Calculated properties

When La₁₆FePd₃₁B₃₂C₁₆ (I4̄2m) is calculated with DFT-r2SCAN (remark: the magnetic order is undecided), the magnetic moment is 0.0 μ_B/atom.
When titanium vanadium carbide (Ti₅VC₅) (C2/m) is calculated with DFT-r2SCAN, the E_form is -0.9 eV/atom.
When magnesium cadmium zinc sulfide (MgCdZn₂S₄) (I4̄2m) is calculated with DFT-r2SCAN, the average volume per atom is 22 A^3/atom.
When the (0001) surface plane of Zr₅As₂Te₄ (R3̄m) is calculated with RPBE, the E_ad of H using RPBE is 0.89 eV, the E_ad of N using RPBE is 1.51 eV and the difference in energy of adsorption (H minus N) at the GGA-RPBE level is -0.62 eV.
We ran DFT-r2SCAN on La₂MgO₂Se₂ (P4₂/nmc) and found that its mass per unit volume is 5.34 g/cc, its decomposition energy (negative if stable) is 53 meV/atom and its crystal binding energy relative to isolated atoms is 5.75 eV/atom.
We ran DFT-r2SCAN on BiSc3Te2 (Immm) and found that its E_ads(H) from r2SCAN is -0.07 eV.
When the (111) surface plane of half-Heusler TiPtSn is calculated with r²SCAN+rVV10 (remark: from the mean of two faces 0.5 eV apart), the semilocal EA is 3.30 eV and the ionization potential (semilocal DFT) is 4.29 eV.
When intermetallic Ni₁₃Zn₃ (Amm2) is calculated with DFT-r2SCAN, the root-mean-square band velocity at E_F is 3.04 10⁵ m/s, the intraband plasma frequency for a-axis polarisation is 4.60 eV, the plasma frequency ω_p along b is 5.20 eV and the plasma frequency ω_p along c is 4.77 eV.
When interstitial Co in AgCuHgSnTe₄ (I4̄) is calculated with the study of a defect (r²SCAN, against HSE06's band edges), the ΔH_f of the defect at E_F = E_VBM + E_g/2 in its most favorable growth limit is 1.34 eV and the interstitial formation energy at mid-gap (elemental reference) is 1.25 eV.
We ran DFT-HSE06 on cerium zirconium oxide (CeZr₁₁O₂₄) (P1) and found that its calculated band gap E_g is 3.9 eV.
When yttrium aluminum oxide (Y₃AlO₆) (Cmc2₁) is calculated with DFT-r2SCAN, the E_form is -3.7 eV/atom.
When La₂Sn₂O₇ (lanthanum stannate) (P2₁/m) is calculated with DFT-HSE06, the calculated band gap E_g is 4.1 eV. In experiments on La2Sn2O7 (cubic, Fd-3m), the optical gap is 3.93 eV (hydrothermal powder, 13 nm crystallites, from absorption edge, UV-vis diffuse reflectance).
When Sc₂₄CrSe₂₃S₂₄ (P1) is calculated with DFT-r2SCAN, the E_form is -1.7 eV/atom.
When hcp Sc (P63/mmc) is calculated with DFT-r2SCAN, the particle elongation (Gibbs–Wulff construction) is 1.04, the Wulff shape flatness is 1, the Wulff-shape surface energy Σγ_hkl A_hkl/ΣA_hkl is 1.302 J/m2, the nanoparticle formation energy (size 5 nm) is 0.253 eV/atom and the sphericity Ψ of the equilibrium particle shape is 0.96.
When the (301) surface plane of intermetallic FeNi₈ (I4/mmm) is calculated with DFT-r2SCAN, the specific surface energy is 2.2 J/m2.
We ran DFT-r2SCAN on orthorhombic strontium plumbate and found that its shear modulus is 57 GPa and its Young's modulus of elasticity is 148 GPa.
When iron nickel phosphide (Fe₃NiP₂) (Amm2) is calculated with DFT-r2SCAN, the shear modulus is 95 GPa and the Young's modulus of elasticity is 242 GPa.
We ran DFT-r2SCAN on titanium arsenide (Ti₄As₃) (I4̄3d) (remark: −0.78 eV on another face) and found that its E_ads(H) from r2SCAN is -1.017 eV.
We ran r²SCAN+rVV10 on calcium mercury telluride (CaHg₃Te₄) (P4̄3m) and found that its magnetic moment is 0.0 μ_B/atom.
When titanium nickel germanide (Ti₄Ni₄Ge₇) (I4/mmm) is calculated with DFT-r2SCAN, the average volume per atom is 14 A^3/atom.
When vanadium substituting for Sr in α-SrGe(PO₄)₂ is calculated with the study of a defect in HSE06 (with r²SCAN's lattice and size correction), the donor level below the CBM (HSE06) is 3.95 eV, the acceptor transition level of the defect above the valence band maximum (HSE06) is 5.03 eV and the HSE06 ionization energy of the deepest defect level, measured from the nearer band edge is 2.61 eV.
We ran DFT-r2SCAN on TaW7 (Im-3m) and found that its bulk modulus B is 308 GPa.
We ran r²SCAN+rVV10 on AlTaO₄ (aluminum tantalate) (C2/m) and found that its average volume per atom is 12 A^3/atom. As measured, AlTaO4 (C2/m) has a volume of 11.73 Å³/atom (diffraction).
We ran DFT-r2SCAN on thorium hafnium zirconium nitride (ThHfZr₂N₄) (R3m) and found that its E_form is -1.9 eV/atom.